Simulation summary

When Li$_{4}$MoFe$_{3}$P$_{4}$ (Amm2) is calculated with GGA-PBE, the volume is 14.1 Å³ per atom.

We ran GGA-PBEsol on MoAg$_{6}$ (Fm$\bar{3}$m) and found that its volume is 18.6 Å³ per atom.

When CsTi2P2 (I4/mmm) is calculated with PET-OMat-S (machine-learned potential), the volume is 27.1 Å³ per atom.

We ran MACE-MPA-0 (machine-learned potential) on NaBiS$_{2}$ (P4/mmm) and found that its volume is 23.4 Å³ per atom.

When ordered InP$_{0.2}$As$_{0.8}$ (R3m) is calculated with PBE+D3(BJ), the volume is 28.3 Å³ per atom.

When ordered W$_{0.875}$Mo$_{0.125}$ (C2/m) (-1.6% uniaxial strain parallel to [010]) is calculated with EAM (force field), the volume is 15.8 Å³ per atom.

When Ir4Cd (R-3m) (-1.5% biaxial strain in the (0001) plane) is calculated with GGA-PBEsol, the volume is 14.6 Å³ per atom.

We ran GGA-PBEsol on ZnSiN2 (R-3m) and found that its volume is 8.6 Å³ per atom.

When luzonite-type In3GaAs4 (P-43m) (-3% uniaxial strain along [110]) is calculated with PET-OMAD-S (machine-learned potential), the volume is 26.5 Å³ per atom.

When MgZnO2 (R3m) (-2% biaxial strain in the (10-10) plane) is calculated with PET-MAD-S 1.6 (machine-learned potential), the volume is 11.6 Å³ per atom.

When K$_{4}$ZnPAs (R3m) is calculated with revPBE+D3(BJ), the volume is 34.5 Å³ per atom.

When CaLa2Se4 (I-42d) is calculated with PET-MAD-S 1.6 (machine-learned potential), the volume is 26.6 Å³ per atom.

We ran CHGNet 0.3.0 (machine-learned potential) on w-BN and found that its volume is 6.0 Å³ per atom. In experiments on BN (F-43m), the volume is 5.91 Å³/atom (diffraction).

We ran BLYP on orthorhombic tridymite (SiO$_{2}$) (C222$_{1}$) and found that its volume is 16.4 Å³ per atom. Measurements on it find a volume of 15.08 Å³/atom (diffraction).

When Hf$_{2}$WC$_{3}$ (I4/mmm) is calculated with PET-OMat-S (machine-learned potential), the volume is 11.7 Å³ per atom.

When ordered CdS$_{0.5}$Se$_{0.5}$ (P3m1) is calculated with r²SCAN, the volume is 27.2 Å³ per atom.

We ran PBE+D3(BJ) on ordered AlP$_{0.5}$As$_{0.5}$ (R3m) (under biaxial strain of -3.6% in the (11$\bar{2}$0) plane) and found that its volume is 20.5 Å³ per atom.

We ran Tersoff (force field) on ordered Ge$_{0.125}$Si$_{0.875}$ (R3m) (-3% uniaxial strain parallel to [0001]) and found that its volume is 20.0 Å³ per atom.

We ran GGA-PBE on Sr2ZrSnO6 (P4/mmm) (at 6 GPa) and found that its volume is 13.7 Å³ per atom.

We ran GGA-PBEsol on alpha-ZrSi (Pnma) (-3% biaxial strain in the (001) plane) and found that its volume is 16.5 Å³ per atom. In the lab, unstrained ZrSi (Pnma) shows a volume of 17.41 Å³/atom (diffraction).

We ran GGA-PBE on monoclinic CuMgO2 (No. 8) and found that its volume is 12.0 Å³ per atom.

We ran r²SCAN on RuAl$_{2}$B$_{6}$ (R$\bar{3}$m) (R$\bar{3}$m-ordered, unlike-pair fraction 42%) and found that its volume is 8.4 Å³ per atom.

We ran GGA-PBE on HfTi$_{3}$NbN$_{5}$ (R3m) and found that its volume is 10.3 Å³ per atom.

When ordered Zr$_{0.125}$Ti$_{0.875}$N (C2/m) (under biaxial strain of +1% in the (001) plane) is calculated with PET-OMat-S (machine-learned potential), the volume is 10.1 Å³ per atom.